Simulation summary

Q: What does HSE06@PBE give for MoWS<sub>2</sub>Se<sub>2</sub> (No. 156)?
A: The theoretical widest gap in the density of states around E<sub>F</sub> is 1.218 eV and the theoretical HOMO-LUMO energy gap ΔE<sub>HL</sub> is 1.218 eV.
When MoWS2Se2 (alloy, P63/mmc) is measured, the optical gap is 1.74 eV (nanostructure, UV-Vis absorbance).

Q: What does GGA-PBEsol give for a neutral O vacancy in MgCo2O4 (Fd-3m) (28-atom cell)?
A: The theoretical widest gap in the density of states around E<sub>F</sub> is 0.647 eV and the theoretical HOMO-LUMO energy gap ΔE<sub>HL</sub> is 0.647 eV.

Task: estimate the r2SCAN+rVV10 result for an I<sub>Te</sub> center in Ge<sub>4</sub>SSe<sub>2</sub>Te (No. 6) (1 in every 4 substituted).
Answer: theoretical widest gap in the density of states around E<sub>F</sub> 0.434 eV and theoretical HOMO-LUMO energy gap ΔE<sub>HL</sub> 0.000 eV

Q: What does r2SCAN+D3(BJ)-ATM give for InScSi<sub>2</sub>O<sub>7</sub> (No. 5)?
A: The theoretical widest gap in the density of states around E<sub>F</sub> is 4.305 eV and the theoretical HOMO-LUMO energy gap ΔE<sub>HL</sub> is 4.305 eV.

Task: estimate the GGA-PBEsol result for a Te<sub>Se</sub><sup>0</sup> center in ordered CdSe<sub>0.5</sub>Te<sub>0.5</sub> (No. 115) (simulation box of 32 atoms).
Answer: theoretical widest gap in the density of states around E<sub>F</sub> 0.455 eV and theoretical HOMO-LUMO energy gap ΔE<sub>HL</sub> 0.455 eV

Q: What does GGA-PBEsol give for a neutral I-on-Ag antisite in CsAg2I3 (Cmcm) (24-atom cell)?
A: The theoretical widest gap in the density of states around E<sub>F</sub> is 1.376 eV and the theoretical HOMO-LUMO energy gap ΔE<sub>HL</sub> is 1.376 eV.

Q: What does GGA-PBEsol give for Ta substituting for Ti (site 1 of 2) in TiSiC2 (P3m1) (1 in 8)?
A: The theoretical widest gap in the density of states around E<sub>F</sub> is 0.842 eV and the theoretical HOMO-LUMO energy gap ΔE<sub>HL</sub> is 0.000 eV.

Task: estimate the HSE06@PBE result for ordered SnS<sub>1.75</sub>Se<sub>0.25</sub> (No. 6).
Answer: theoretical widest gap in the density of states around E<sub>F</sub> 1.653 eV and theoretical HOMO-LUMO energy gap ΔE<sub>HL</sub> 1.653 eV

Q: What does vdW-DF-cx give for Ga substituting for Hf in ZrHfO4 (I-4m2) (1 in 5)?
A: The theoretical widest gap in the density of states around E<sub>F</sub> is 3.964 eV and the theoretical HOMO-LUMO energy gap ΔE<sub>HL</sub> is 0.000 eV.

Q: What does GGA-PBE give for KLiTa2O6 (Pmm2)?
A: The theoretical widest gap in the density of states around E<sub>F</sub> is 2.243 eV and the theoretical HOMO-LUMO energy gap ΔE<sub>HL</sub> is 2.243 eV.

Task: estimate the HSE06@PBE result for a F<sub>O</sub> center in nitratine (nitrate of soda) (No. 167) (F doping level: 16.7%) (remark: doubtful).
Answer: theoretical widest gap in the density of states around E<sub>F</sub> 2.768 eV

Q: What does HSE06 give for InSc<sub>6</sub>N<sub>7</sub> (No. 12)?
A: The theoretical widest gap in the density of states around E<sub>F</sub> is 1.512 eV and the theoretical HOMO-LUMO energy gap ΔE<sub>HL</sub> is 1.512 eV.

Q: What does HSE06@PBE give for GaBAsSb (No. 160)?
A: The theoretical widest gap in the density of states around E<sub>F</sub> is 1.257 eV and the theoretical HOMO-LUMO energy gap ΔE<sub>HL</sub> is 1.257 eV.

Task: estimate the HSEsol result for a V<sub>Mg</sub><sup>0</sup> center in NiMgF<sub>4</sub> (No. 65) (simulation box of 24 atoms) (remark: doubtful).
Answer: theoretical widest gap in the density of states around E<sub>F</sub> 1.986 eV, total magnetic moment per cell 6.003 Bohr magnetons and largest on-site spin moment 1.786 Bohr magnetons

Task: estimate the LAK result for a V<sub>Mg</sub><sup>0</sup> center (site 2 of 4) in MgS (magnesium monosulfide) (No. 186) (simulation box of 48 atoms).
Answer: theoretical widest gap in the density of states around E<sub>F</sub> 3.923 eV and theoretical HOMO-LUMO energy gap ΔE<sub>HL</sub> 0.065 eV

Q: What does rSCAN give for monoclinic lithium metaborate?
A: The theoretical widest gap in the density of states around E<sub>F</sub> is 6.293 eV and the theoretical HOMO-LUMO energy gap ΔE<sub>HL</sub> is 6.293 eV.
In experiments on it, the optical gap is 7.56 eV (vacuum-UV transmission cutoff).

Q: What does HSEsol give for Si substituting for Ga in Sc2GaAlO6 (R3) (1 in 4)?
A: The theoretical widest gap in the density of states around E<sub>F</sub> is 5.678 eV, the theoretical HOMO-LUMO energy gap ΔE<sub>HL</sub> is 0.115 eV, the total magnetic moment per cell is 1 Bohr magnetons and the largest on-site spin moment is 0.079 Bohr magnetons.

Task: estimate the GGA-PBEsol result for a V<sub>Hf</sub><sup>0</sup> center in m-hafnium(IV) oxide (simulation box of 24 atoms).
Answer: theoretical widest gap in the density of states around E<sub>F</sub> 3.791 eV and theoretical HOMO-LUMO energy gap ΔE<sub>HL</sub> 0.000 eV
When undoped HfO2 (monoclinic, P21/c) is measured, the band gap is 5.54 eV (single crystal, optical measurement quoted from earlier work).

Q: What does HSEsol give for a neutral As-on-Al antisite in AlBAs2 (P-4m2) (32-atom cell)?
A: The theoretical widest gap in the density of states around E<sub>F</sub> is 0.329 eV and the theoretical HOMO-LUMO energy gap ΔE<sub>HL</sub> is 0.188 eV.

Q: What does HSE06 give for an ultrathin sheet of MgTiO<sub>3</sub> (magnesium titanium trioxide)?
A: The theoretical widest gap in the density of states around E<sub>F</sub> is 5.037 eV and the theoretical HOMO-LUMO energy gap ΔE<sub>HL</sub> is 5.037 eV.

Task: estimate the GGA-PBE result for a F<sub>O</sub> center (site 2 of 6) in YLa<sub>3</sub>O<sub>6</sub> (No. 156) (F doping level: 5.56%) (remark: doubtful).
Answer: theoretical widest gap in the density of states around E<sub>F</sub> 3.756 eV

Task: estimate the HSEsol result for HfFe<sub>2</sub>ZnO<sub>6</sub> (No. 146).
Answer: theoretical widest gap in the density of states around E<sub>F</sub> 3.558 eV, theoretical HOMO-LUMO energy gap ΔE<sub>HL</sub> 3.558 eV and largest on-site spin moment 3.954 Bohr magnetons

Q: What does r²SCAN give for arsenopyrite iron arsenide sulfide?
A: The theoretical widest gap in the density of states around E<sub>F</sub> is 0.927 eV and the theoretical HOMO-LUMO energy gap ΔE<sub>HL</sub> is 0.927 eV.
As measured, FeAsS (P21/c) has a band gap of 0.78 eV.

Q: What does PBE0 give for a Ga<sub>C</sub> center in C (carbon) (No. 166) (+0.5% biaxial strain in the (111) plane, 1/32 doping)?
A: The theoretical widest gap in the density of states around E<sub>F</sub> is 4.118 eV and the theoretical HOMO-LUMO energy gap ΔE<sub>HL</sub> is 0.000 eV.
Measurements on undoped C (diamond, Fd-3m) find a band gap of 5.6 eV (300 K).

Q: What does GGA-PBE give for a Cs<sub>Ba</sub> center in orthorhombic barium metatitanate (+1% biaxial strain in the (001) plane, 1/6 doping)?
A: The theoretical widest gap in the density of states around E<sub>F</sub> is 1.974 eV and the theoretical HOMO-LUMO energy gap ΔE<sub>HL</sub> is 0.000 eV.
In the lab, undoped BaTiO3 (tetragonal, P4mm) shows a band gap of 3.3 eV.

Q: What does revPBE give for a V<sub>Sn</sub><sup>0</sup> center in Sn<sub>2</sub>GeSiO<sub>8</sub> (No. 65) (simulation box of 24 atoms) (remark: doubtful: the moment doesn't fit the electron count, so bands are partly filled on this k-mesh)?
A: The theoretical widest gap in the density of states around E<sub>F</sub> is 1.345 eV and the theoretical HOMO-LUMO energy gap ΔE<sub>HL</sub> is 0.000 eV.

Q: What does HSE06@PBE give for a neutral Se vacancy in MgCdSSe (P3m1) (36-atom cell)?
A: The theoretical widest gap in the density of states around E<sub>F</sub> is 2.282 eV and the theoretical HOMO-LUMO energy gap ΔE<sub>HL</sub> is 2.282 eV.

Q: What does r²SCAN give for a V<sub>Se</sub><sup>0</sup> center in a sheet of ordered GeS<sub>0.5</sub>Se<sub>0.5</sub> (simulation box of 32 atoms)?
A: The theoretical widest gap in the density of states around E<sub>F</sub> is 1.017 eV and the theoretical HOMO-LUMO energy gap ΔE<sub>HL</sub> is 1.017 eV.

Task: estimate the HSE06 result for Al<sub>2</sub>NP (No. 160).
Answer: theoretical widest gap in the density of states around E<sub>F</sub> 0.215 eV and theoretical HOMO-LUMO energy gap ΔE<sub>HL</sub> 0.215 eV

Q: What does r2SCAN0+D4 give for an O<sub>F</sub> center in cubic calcium difluoride (1 in every 32 substituted)?
A: The theoretical widest gap in the density of states around E<sub>F</sub> is 7.369 eV, the theoretical HOMO-LUMO energy gap ΔE<sub>HL</sub> is 0.000 eV, the total magnetic moment per cell is 1 Bohr magnetons and the largest on-site spin moment is 0.911 Bohr magnetons.
As measured, undoped CaF2 (Fm-3m) has a band gap of 12.0 eV.

Q: What does HSE06@PBE give for an O<sub>i</sub><sup>0</sup> center in ordered Sn<sub>0.5</sub>Si<sub>0.5</sub>O<sub>2</sub> (No. 4) (simulation box of 24 atoms)?
A: The theoretical widest gap in the density of states around E<sub>F</sub> is 4.053 eV and the theoretical HOMO-LUMO energy gap ΔE<sub>HL</sub> is 4.053 eV.

Task: estimate the r²SCAN result for ZB indium monophosphide.
Answer: theoretical widest gap in the density of states around E<sub>F</sub> 1.028 eV and theoretical HOMO-LUMO energy gap ΔE<sub>HL</sub> 1.028 eV
In experiments on InP (F-43m), the band gap is 1.35 eV (300 K).